Calculated properties

[DFT (LDA)] Mn₂FeSi in P4/mmm, on the lattice of Mn2FeZn: net magnetic moment = 0.89 μB per atom
[DFT (r2SCAN)] CaCo₃ZnAl in P2/m: net magnetic moment = 0.67 μB per atom
[DFT (r2SCAN)] Y₂ErAuZn₂ in P3̄m1: net magnetic moment = 0.47 μB per atom
[DFT (PBEsol)] VMnIrNi in Pmmm, +2% uniaxial strain along [100], other dimensions held (remark: doubtful): net magnetic moment = 0.35 μB per atom
[HISS] chromium silicon tritelluride in R3̄: net magnetic moment = 0.60 μB per atom [measured: saturation moment per atom 0.56 μB (single crystal, 2 K, vibrating sample magnetometry)]
[DFT (PBEsol)] NbFePtPd in I4̄m2: net magnetic moment = 0.45 μB per atom
[r²SCAN+rVV10] CrAu₅ in P4/mmm (remark: not the ground state): net magnetic moment = 0.67 μB per atom
[TASK] eskolaite (chromium sesquioxide) (remark: not the ground state): net magnetic moment = 1.20 μB per atom
[HSEsol] Na₃MnH₆ in R3̄, -3.6% biaxial strain in the (11-20) plane: net magnetic moment = 0.20 μB per atom
[optB86b-vdW] ZrRuSn in P6̄2m, on the lattice of ZrRuAl: net magnetic moment = 0.05 μB per atom
[hybrid DFT (HSE06)] Mn2CoGa in F-43m, +2.4% biaxial strain in the (111) plane: net magnetic moment = 2.60 μB per atom [measured: unstrained Mn2CoGa (F-43m): saturation moment per atom 0.5125 μB (polycrystal, 5 K, SQUID VSM magnetisation)]
[r²SCAN+rVV10] Au₂CrO₂ in P3̄m1, +0.5% biaxial strain in the (0001) plane (remark: doubtful: the k-mesh, or the interpolation on it, may be too coarse): net magnetic moment = 0.54 μB per atom